With r²SCAN+rVV10, we obtain for orthorhombic perovskite ScAlO3 a calculated VBM–CBM gap of 5.19 eV.

With HSEsol, we obtain for YAg (space group Pm-3m) a V/N of 23.4 Å³/atom. In the lab, it shows a volume of 23.52 Å³/atom (diffraction).

With HSE06+D3, we obtain for CoPS3 (space group C2/m, monoclinic) (remark: D3 may have made this false) a formation enthalpy of -0.56 eV/atom.

With HSE06, we obtain for γ-CuBr (structure from r2SCAN relaxation) (remark: on the structure from r²SCAN, of the electrons alone, at long wavelengths) a RI of 2.06 and a birefringence magnitude of 0.000. In experiments on it, the refractive index is 2.201 (at 488 nm).

With revTPSS, we obtain for LaCuOS (space group P4/nmm, tetragonal) a V/N of 16.5 Å³/atom. When it is measured, the volume is 17.00 Å³/atom (diffraction).

With r²SCAN+rVV10, we obtain for tetragonal EuVO4 (space group I4_1/amd, tetragonal) an atomization energy per atom of 6.15 eV/atom.

With revPBE+D3, we obtain for Al2Mo3O12 (space group P2_1/c, monoclinic) (remark: D3 may have made this false) a static relative permittivity of 7.2.

With PBE0, we obtain for NdTe2 (space group P4/nmm, tetragonal) (remark: 4f levels left out) a calculated VBM–CBM gap of 0.00 eV. Experiment gives it a band gap of 0.48 eV.

With rev-vdW-DF2, we obtain for BeTe (space group F-43m, cubic) a V/N of 22.6 Å³/atom.

Calculations on KI (space group Fm-3m, cubic) with vdW-DF2 yield a cell length a of 7.163 angstrom. In experiments on it, a = 7.05 Å (298 K).

With revPBE, we obtain for BaH2 (space group Pnma, orthorhombic) a calculated min. direct gap of 3.54 eV.

With DD-r²SCANH with spin-orbit coupling, we obtain for Na2Ga2GeS6 (space group Fdd2) (on the r2SCAN structure) a calculated VBM–CBM gap of 4.75 eV. Experimentally, it has a band gap of 3.29 eV (orthorhombic).